Th3IrTe2 (space group C2/m) was studied in r2SCAN+rVV10, where its computed electronic band gap equals 0.00 eV.
The (2 0 -1) surface of Dy2Hg3 (space group P21/m, #11) was studied in r2SCAN meta-GGA, where its γ_surf equals 0.95 J m-2.
Within r2SCAN meta-GGA, the (100) surface of TiRhSi (space group Pnma) is found to have a γ_surf of 2.45 J m-2.
Pr5Os2Ag (space group I4/mcm, #140) was studied in r2SCAN meta-GGA (remark: 4f moments left out), where its net magnetic moment μ equals 0.00 Bohr magnetons per atom.
BiSbTe2S (space group R3m, #160) was studied in HSE06+D3, where its heat of formation equals -0.25 eV per atom.
Within r2SCAN meta-GGA, Sc2OsPb (space group Fm-3m, #225) is found to have a heat of formation of -0.29 eV per atom.
Within r2SCAN+rVV10, the (0 0 1) surface of paralaurionite (lead hydroxychloride) is found to have a γ_surf of 0.25 J m-2.
Within DFT (PBEsol), ZrPd (space group Cmcm, #63) (compare: elements) is found to have a volume calculated with the PBEsol functional of 18.50 A^3/atom and a PBEsol formation energy of -0.671 eV per atom. Experiment gives ZrPd (Cm) a formation enthalpy of -122.6 kJ/mol (high-temperature mixing calorimetry at 1400 K).
Within r2SCAN+DMFT at 600 K with a fixed double counting, Co6Si2B (space group P-62m, #189) (remark: with mostly assumed scattering) is found to have a κel (DMFT, PM phase, T = 600 K) of 22.0 W/mK.
Li12Mg6Al (space group R-3, #148) was studied in r2SCAN meta-GGA, where its 1/α at 30.4 nm (TDDFT) equals 1444.2 nm, its 1/α at 58.4 nm (TDDFT) equals 444.5 nm, its reflectivity at 30.4 nm (TDDFT) equals 0.00 %, its reflectivity at 58.4 nm (TDDFT) equals 0.30 % and its ratio of the absorption depth at 30.4 nm to that at 58.4 nm equals 3.2.
Within r2SCAN meta-GGA, Eu2RhH6 (space group Fm-3m) is found to have a 1/α at 30.4 nm (TDDFT) of 21.0 nm, a 1/α at 58.4 nm (TDDFT) of 12.9 nm, a reflectivity at 30.4 nm (TDDFT) of 0.89 % and a reflectivity at 58.4 nm (TDDFT) of 3.05 %.
Within linear response in r2SCAN, tetragonal strontium disilicide is found to have an EPC constant λ (r2SCAN, SOC-corrected where applicable) of 0.39.
Within DFT (PBEsol), the (1 1 0) surface of Ti2NbSb (space group P4/mmm, #123) is found to have a γ_surf of 1.53 J m-2.
The (11-20) surface of Zn5Te4S (space group P3m1, #156) was studied in r2SCAN+rVV10, where its γ_surf equals 0.34 J m-2.
CaCu3Sn4O12 (space group Im-3, #204) was studied in harmonic phonons (r2SCAN+U, with PBEsol+U's Born charges), where its minimum Γ-point optical phonon frequency using r2SCAN with a Hubbard U correction (imaginary modes negative) equals 89 cm^-1, its centroid of the r2SCAN+U phonon DOS equals 351 cm^-1, its zero-point vibrational energy (ZPVE) calculated with r2SCAN+U equals 65.3 meV per atom, its highest lattice vibrational frequency from r2SCAN with a Hubbard U correction equals 718 cm^-1, its single-axis r.m.s. atomic displacement √⟨u²⟩ of Cu at T = 0 K (r2SCAN with Hubbard U) equals 0.0391 Å and its average Cu force constant from r2SCAN with a Hubbard U correction equals 209 N/m.
CaLaFeSnO6 (space group Pc) was studied in Boltzmann equation in r2SCAN+U, where its wave-like tunneling fraction of the lattice thermal conductivity at room temperature from the Boltzmann transport equation with r2SCAN+U equals 14.36 % and its mean phonon Γ/ω at room temperature (r2SCAN+U BTE) equals 2.61 %.